Computed values

crystal  symmetry  case  method  remark  result  observed
IrRuGe2  Pmc21, no. 26  -  PET-OMAD-S (machine-learned potential)  without LO-TO splitting  highest Γ-point phonon frequency 280 1/cm  -
Ru2CoNiSi8  P4mm  at 6 GPa  DFT (PBE)  -  relative volume change -3.466 %  -
columbite titanium dioxide  -  -  HSEsol  -  calculated minimum direct energy gap 4.213 eV  TiO2 (anatase, I41/amd): smallest direct gap = 3.5 eV
ZnSnSb2  I-42d  at 2 GPa  DFT (PBEsol)  -  atomic volume 29.9 A^3/atom  -
Y3Si2Cl  P-3m1, no. 164  -  PET-OMAD-S (machine-learned potential)  -  elastic stiffness constant C44 44.74 GPa  -
YLaSi2O7  C2, no. 5  -  r2SCAN meta-GGA  doubtful  direction-averaged hole mass mh (harmonic mean) 2.422 mₑ  -
Ta3Ti2V2C7  R-3m, no. 166  biaxially strained by +1.5% in the (11-20) plane  DFT (PBEsol)  -  DOS near EF (about ±0.4 eV) 0.365 states/eV per atom; elastic strain energy 9.035 meV per atom; average in-plane stress (tensile positive) 9.469 GPa  -
romarchite (tin monoxide)  -  -  DFT-LDA  -  atomic volume 16.6 A^3/atom  volume = 18.13 Å³/atom (296 K, diffraction)